Calculated properties

| Crystal | Space group | Theory | Net moment [μB per atom] | experimental value |
|---|---|---|---|---|
| La6AgGa2 | Immm | DFT-r2SCAN | 0.13 | - |
| tetragonal MnNi6Al | #123 | DFT-r2SCAN | 0.81 | Mn0.5Al0.5Ni3 (alloy, Pm-3m): saturation moment per atom 0.465 μB (Spontaneous magnetisation extrapolated to 0 K) |